First-principles data

[r²SCAN] tetragonal Ba2 O6 Ti1 Zr1 (space group P4/mmm), P = 4 GPa: mh* (harmonic average over directions) = 1.278 m_0
[rigid-ion Morse (force field)] rutile TiO2 (space group P42/mnm), P = 4.5 GPa: volume = 10 Å³/atom [experimental value: TiO2 (P42/mnm) at ambient pressure: volume 10.38 Å³/atom (diffraction)]
[HSE06] orthorhombic Mo3 Te8 W1 (space group Pmm2): calculated energy band gap = 1.2 eV
[MEAM (force field)] rhombohedral Fe1 Pd1 (space group R-3m), -1% (10-10) biaxial strain: volume = 14 Å³/atom